HfZr5C6 (C2/m, no. 12), +2.25% biaxial strain in the (100) plane / r2SCAN / V/N: 13.4 Å^3/atom
SrLuCuS2Se (Cmcm, no. 63) / r2SCAN / V/N: 22.4 Å^3/atom
KReBr6 (R-3, no. 148), -2% biaxial strain in the (0001) plane / PBEsol / V/N: 31.0 Å^3/atom
Co (P4132) / PBEsol / V/N: 10.6 Å^3/atom [experimental value: Co (Fm-3m): volume 11.13 Å³/atom (diffraction)]
CaCd2S3 (C2/m, no. 12) / WC / V/N: 20.7 Å^3/atom
PdSBr (C2/m), -1.5% biaxial strain in the (001) plane / r2SCAN+rVV10 / V/N: 22.5 Å^3/atom
Pb2HgSnTeSe3 (Pm, no. 6), at 1.5 GPa / PET-MAD-S 1.6 (machine-learned potential) / V/N: 28.1 Å^3/atom
TaW2MoSe8 (Imm2, no. 44) / rev-vdW-DF2 / V/N: 20.9 Å^3/atom
Hf5C4O (R-3m, no. 166) / r2SCAN+D3(BJ)-ATM / V/N: 12.3 Å^3/atom
Na3VTe4 (I-43m, no. 217) / HSE03 / V/N: 31.0 Å^3/atom
UFeS3 (Cmcm), +2.4% uniaxial strain along [001] / HSE06 (remark: doubtful: it relaxed to a cell whose proportions differ from the given one's by over 8%) / V/N: 19.7 Å^3/atom
tetragonal CHN, at 1.5 GPa / r2SCAN+D3(BJ) / V/N: 11.2 Å^3/atom